Computed values

| compound | symmetry | case | method | remark | result | experimental value |
|---|---|---|---|---|---|---|
| tetragonal Al2 As1 Bi1 | #122 | (110) surface, film thickness 6.4 Å | HSE06 | - | calculated Eg 0.40 eV | - |
| CaV2O6 | C2/c | - | HSE06 | - | calculated smallest direct gap 4.890 eV | - |
| CoAsS | Pmn21 | Se substituting for S, 1 in 8 | HISS | - | density of states within about 0.4 eV of the Fermi energy 0.002 states/eV per atom | - |
| monoclinic Ag1 Au1 S2 Sn1 Te1 | #9 | - | PBEsol+D3(BJ) | doubtful: it includes the strain energy of another functional's geometry | ΔE_mix vs. Cmc21 Ag2SnS2Te and Cmc21 Au2SnS2Te -37.38 meV per atom | - |
| cubic Ga1 Sb1 Ta6 | #200 | neutral Ga vacancy defect, periodic cell with 32 atoms | r2SCAN+SOC | - | density of states within about 0.4 eV of the Fermi energy 0.961 states/eV per atom | - |
| triclinic Ag2 Au10 Ca1 | #2 | Li substitutional on Ag, 1-in-4 replacement | r2SCAN+SOC | doubtful | density of states within about 0.4 eV of the Fermi energy 0.257 states/eV per atom | - |
| monoclinic Ag3 Al2 O6 Sc1 | #12 | - | WC | - | calculated Eg 1.57 eV | - |
| monoclinic Hf1 Se3 | #11 | - | HSE06+D3(BJ) | - | calculated widest gap in the density of states around EF 0.987 eV; calculated energy of the lowest unoccupied state relative to the highest occupied state 0.987 eV | band gap = 1.02 eV |
| orthorhombic Al2 Bi1 La1 O6 | #44 | Ti substitutional on Bi, 1-in-4 replacement | HSE06 | doubtful: the result may have an error that comes from the set-up or the analysis | ⟨dNN⟩ (dopant site, 12-fold coordination) 2.557 Å | - |
| cubic Co2 Mn1 | #227 | Cr substitutional on Mn, 1-in-8 replacement | MVS | - | density of states within about 0.4 eV of the Fermi energy 0.792 states/eV per atom; spin polarization P close to the Fermi level -59.17 %; total spin moment per cell 58.02 μB; max. atomic spin moment ms 3.625 μB | - |
| hexagonal Ag2 Au3 In1 | #187 | neutral In vacancy defect, 24-site supercell, all Δμ = 0 relative to the elemental phases | PET-OMAD-S (machine-learned potential) | - | E_form 0.12 eV | - |
| orthorhombic Cu1 Na1 Te3 Zr1 | #62 | (100) surface, film thickness 22.1 Å | r2SCAN | - | CBM depth below vacuum 3.51 eV | - |